[r²SCAN+rVV10] fcc Au: atomic volume = 17.4 A^3/atom [expt.: volume = 16.88 Å³/atom (293 K, diffraction)]
[DFT-PBEsol] SrCo2Ge2 (space group I4/mmm): atomic volume = 16.9 A^3/atom